Computed values

Ti₂InN₀.₅C₀.₅ [P6₃/mmc], disordered solid solution | r2SCAN meta-GGA | mean atomic volume: 15 Å³/atom
Ta₀.₇₅Nb₀.₂₅S₂ [P6₃/mmc], disordered solid solution | r²SCAN+rVV10 | mean atomic volume: 20 Å³/atom
Sn₀.₀₅₇Zn₀.₉₄₃Se [F4̄3m], disordered solid solution | r2SCAN meta-GGA | mean atomic volume: 23 Å³/atom
indium sulfide [C2/m] | r²SCAN+rVV10 | mean atomic volume: 25 Å³/atom; vs experiment: In2S3 (R-3c): volume 21.83 Å³/atom (diffraction)
In₂BP₃O₁₂ [P6₃/m] | r2SCAN meta-GGA | mean atomic volume: 13 Å³/atom; vs experiment: volume 12.42 Å³/atom (293 K, diffraction)
ZrPd₀.₇₅Ir₀.₂₅Ge [Pnma], disordered solid solution | r2SCAN meta-GGA | mean atomic volume: 17 Å³/atom
Cu₂ZnSn₀.₁₂₅Ge₀.₈₇₅S₄ [Pmn2₁], disordered solid solution | r2SCAN meta-GGA | mean atomic volume: 19 Å³/atom
TiVGaC [P63/mmc], random alloy | r2SCAN meta-GGA | mean atomic volume: 13 Å³/atom
Sn₀.₂₄₄Ge₀.₇₅₆Te [Fm3̄m], disordered solid solution | r²SCAN+rVV10 (remark: The cell didn't keep the structure that is given, since the atoms of one kind of site moved 0.16 Å together, so its values are those of a distorted form) | mean atomic volume: 28 Å³/atom
AlN₀.₀₇₇P₀.₉₂₃ [F4̄3m], disordered solid solution | r2SCAN meta-GGA | mean atomic volume: 20 Å³/atom
calcium indate [Fd3̄m] | r2SCAN meta-GGA | mean atomic volume: 14 Å³/atom
SrNiF6 [R-3m] | r2SCAN meta-GGA | mean atomic volume: 12 Å³/atom; vs experiment: volume 12.02 Å³/atom (diffraction)
C₁₃H₇CdNO₅ [P1̄] | r²SCAN+rVV10 | mean atomic volume: 10 Å³/atom
Sn₀.₂₅Ge₀.₇₅Se [Pnma], disordered solid solution | r²SCAN+rVV10 | mean atomic volume: 25 Å³/atom
YV₀.₃₇₅Ti₀.₆₂₅O₃ [Pnma], disordered solid solution | r²SCAN+U | mean atomic volume: 12 Å³/atom
V₅S₃Se [I4/m], disordered solid solution | r2SCAN meta-GGA | mean atomic volume: 16 Å³/atom
Ni₀.₂₅Ir₀.₇₅Ge [Pnma], disordered solid solution | r2SCAN meta-GGA | mean atomic volume: 15 Å³/atom
ZnGa₀.₅Al₁.₅O₄ [Fd3̄m], disordered solid solution | r2SCAN meta-GGA | mean atomic volume: 10 Å³/atom
Al₀.₇₅Fe₀.₂₅F₃ [R3̄c], disordered solid solution | r²SCAN+U | mean atomic volume: 11 Å³/atom
Sr₂RhGe [R3m] | r²SCAN+rVV10 | mean atomic volume: 32 Å³/atom
Co2MnSi0.25Sn0.75 [Fm-3m], random alloy | r2SCAN meta-GGA | mean atomic volume: 13 Å³/atom
Pt₀.₇₅Ge₀.₂₅O₂ [P4₂/mnm], disordered solid solution | r2SCAN meta-GGA (remark: The cell didn't keep the structure that is given, since the atoms of one kind of site moved 0.22 Å together, so its values are those of a distorted form) | mean atomic volume: 10 Å³/atom
Ag₀.₂₅Li₀.₇₅TaO₃ [R3c], disordered solid solution | r2SCAN meta-GGA | mean atomic volume: 11 Å³/atom
CuIn₀.₁₂₅Al₀.₈₇₅S₂ [I4̄2d], disordered solid solution | r2SCAN meta-GGA | mean atomic volume: 19 Å³/atom